Simulation summary

[TPSS] cubic ZrN: atomic volume = 12.1 A^3/atom [experiment: volume = 11.99 Å³/atom (diffraction)]